Computed values

Sc4CS2 [#65] by optB88-vdW => DOS near EF (about ±0.2 eV) 0.572 states/eV per atom
CaBe5As4 [P-3m1] by PET-MAD-S 1.6 (machine-learned potential) => lowest optical phonon frequency at Γ (imaginary shown as negative) -220.2 cm-1
CaScAs [#129] by MACE-MPA-0 (machine-learned potential) => bulk elastic modulus 55 GPa
ScNiAl [P63/mmc] by PBEsol+DMFT => long-time d-shell moment in the paramagnet (maximum over sites) 0.037 μ_B, largest unscreened (instantaneous) d-shell local moment 1.018 μ_B, quasiparticle mass enhancement 1.118
ScMnAsO [#129], +1% biaxial strain parallel to (001) by r2SCAN+rVV10 => DOS near EF (about ±0.2 eV) 0.485 states/eV per atom, DOS spin polarization near EF 21.63 %, max. atomic spin moment ms 3.431 μ_B, strain-induced change in total energy 1.455 meV/atom, mean in-plane stress σ∥ (positive = tensile) 1.619 GPa
ordered Ca2Se0.5S2.5 [#8], using the Ba4SeS5 cell parameters by DFT-HSE06 (remark: doubtful: a control may not isolate what it is meant to, or may not be quite as described) => computed energy gap 2.74 eV
ZrAs [#160] by HSEsol => DOS near EF (about ±0.2 eV) 0.163 states/eV per atom, average electron speed at the Fermi level 3.254 10⁵ m/s
In3GaSb2 [P-3m1] by SevenNet-l3i5 (machine-learned potential) => heat of formation 0.01 eV per atom
NbRu3Si4 [#146] by DFT-HSE06 => bulk elastic modulus 226 GPa
Cd3GeI8 [#166], (0001) in-plane biaxial strain of +1%, no out-of-plane cell relaxation by r2SCAN+rVV10 => lowest optical phonon frequency at Γ (imaginary shown as negative) 37.28 cm-1
SiC [#44], +0.8% biaxial strain parallel to (100) by GFN1-xTB (tight binding) => volume per atom 11.7 A^3/atom; vs expt.: unstrained SiC (R3m): volume 10.36 Å³/atom (diffraction)
Cu7Al [P-6m2], on the lattice of Zn7Al by DFT-PBEsol => nearest-neighbor distance averaged over all atoms 2.603 Å, mean Cu-site bond distance (CN = 12) 2.755 Å
Ta4AlW5 [#123], +0.5% biaxial strain parallel to (001) by DFT-PBEsol => DOS near EF (about ±0.2 eV) 0.701 states/eV per atom, strain-induced change in total energy 0.794 meV/atom, mean in-plane stress σ∥ (positive = tensile) 1.973 GPa
Ruddlesden-Popper Ba2SnO4 by rigid-ion Morse (force field) => lowest optical phonon frequency at Γ (imaginary shown as negative) 86.60 cm-1
Zr4C3O [#65] by r2SCAN+rVV10 => heat of formation -1.60 eV per atom
EuMnSbF [#59], under an applied pressure of 1.5 GPa by SOGGA11-X => computed smallest direct gap 2.839 eV, max. atomic spin moment ms 6.755 μ_B
InGaBP3 [#156] by DFT-r2SCAN => electron band mass 0.16 m₀
MoRuIrO6 [#156], +0.5% biaxial strain parallel to (0001) by DFT (LDA) => DOS near EF (about ±0.2 eV) 0.309 states/eV per atom, DOS spin polarization near EF -12.57 %, max. atomic spin moment ms 1.494 μ_B
LiVOsSn [#216] by DFT-PBEsol => heat of formation -0.20 eV per atom
MnPt2 [Immm] by MACE-MPA-0 (machine-learned potential) (remark: not the ground state) => Hill shear modulus 67.52 GPa, isotropic Young's modulus in the Voigt–Reuss–Hill (VRH) scheme 181.0 GPa, νH 0.340, longitudinal sound velocity vl (polycrystalline) 4.134 km/s, transverse acoustic velocity vT in polycrystalline form 2.035 km/s, ΘD (elastic) 275.2 K
KLiCdS2 [#119] by r2SCAN+rVV10 => electron band mass 0.27 m₀
ordered NbAs0.5P0.5 [#7], applied [100]–[010] shear of +5.4% by r2SCAN+D3(BJ) => strain-induced change in total energy 13.03 meV/atom, σ_shear 4.628 GPa
FeAl [#63] by r2SCAN+rVV10 => volume per atom 12.9 A^3/atom; vs expt.: FeAl (Pm-3m): volume 12.32 Å³/atom (diffraction)
InZn2 [#166] by DFT-PBEsol (remark: without LO-TO splitting) => top zone-centre optical mode 186 cm-1